Calculated properties

## half-Heusler PrNiBi
HSE06 results
remark: 4f levels left out
calculated smallest direct band-gap energy Eg,dir: 1.32 eV
calculated fundamental gap including spin–orbit effects: 0.35 eV

## rhombohedral NaBa3SbO6 in R-3c
HSE06 results
calculated smallest direct band-gap energy Eg,dir: 4.84 eV

## MgAl2S4 in R-3m
HSE06 results
calculated smallest direct band-gap energy Eg,dir: 3.17 eV
measured: MgAl2S4 (Pnma): optical gap = 4.33 eV (at 13 K, by optical absorption, on a single crystal)

## tetragonal MgAs2O4 in P42/mbc
HSE06 results
calculated smallest direct band-gap energy Eg,dir: 4.16 eV